Calculated properties

Crystal  Space group  Case  Functional  Remark  Result  experimental value
IrPd  P-6m2, no. 187  -  HSE06  doubtful: it includes the strain energy of another functional's geometry  formation energy 0.2 eV per atom  -
AlNbPt2  P4/mmm  -  HSE06  -  calculated band gap 0.0 eV  -
InSiO3  P-31m  -  r²SCAN  -  electron effective mass 0.35 electron masses  -
TaNb2Au6Pb3  Cmmm, no. 65  fixed TaNb2Au6Ga3 cell  PBEsol  -  density of states within about 0.4 eV of the Fermi level 0.470 states/eV per atom  -
Ti3Co2Cu  P4/mmm, no. 123  biaxially strained by -1.5% in the (001) plane  PET-OMat-S (machine-learned potential)  -  lowest optical phonon at the zone centre (negative if imaginary) 87.60 cm⁻¹  -
Hg2Ge2P3Bi  C2, no. 5  -  LDA  -  formation energy 0.1 eV per atom  -
YHfN  P-6m2, no. 187  -  SevenNet-l3i5 (machine-learned potential)  without LO-TO splitting  highest zone-center phonon 300 cm⁻¹  -
PtAg3  C2/m, no. 12  -  HISS  -  density of states within about 0.2 eV of the Fermi level 0.256 states/eV per atom; mean Fermi velocity 11.22 10⁵ m/s  -
NbNi2  P6/mmm, no. 191  -  PBEsol  -  bulk modulus 219 GPa  -
AgAlSiS4  I-4, no. 82  -  PBEsol  -  static dielectric constant 8  -
ZnGa4P4S  R3m, no. 160  biaxially strained by +1% in the (11-20) plane  HSE06  -  calculated band gap 2.2 eV  -
Ga2AlN2Sb  Cm, no. 8  -  PET-OMAD-S (machine-learned potential)  -  shear modulus (Hill average) 46.67 GPa; Young's modulus (Hill average) 119.8 GPa; Poisson's ratio (Hill average) 0.283; longitudinal speed of sound in a polycrystal 5.187 km/s; transverse speed of sound in a polycrystal 2.854 km/s; elastic Debye temperature 381.7 K  -
V4Pt  R-3m, no. 166  -  PET-OMat-S (machine-learned potential)  without LO-TO splitting  highest zone-center phonon 295 cm⁻¹  -
rhombohedral Sb2Te3  R-3m, no. 166  [11-20]–[0001] shear strain: +1.2%  r²SCAN+D3(BJ)  -  calculated band gap 0.3 eV  unstrained Sb2Te3 (layered quintuple-layer structure, R-3m): band gap = 0.2 eV (scanning tunneling spectroscopy)
KBa2SbO  P4/mmm, no. 123  -  SCAN  -  calculated band gap 0.6 eV  -
CuAu-type NbIr  -  biaxially strained by -1.6% in the (110) plane  PET-OMAD-S (machine-learned potential)  -  energy relative to the unstrained cell 7.528 meV/atom; mean in-plane stress, positive in tension -5.256 GPa  -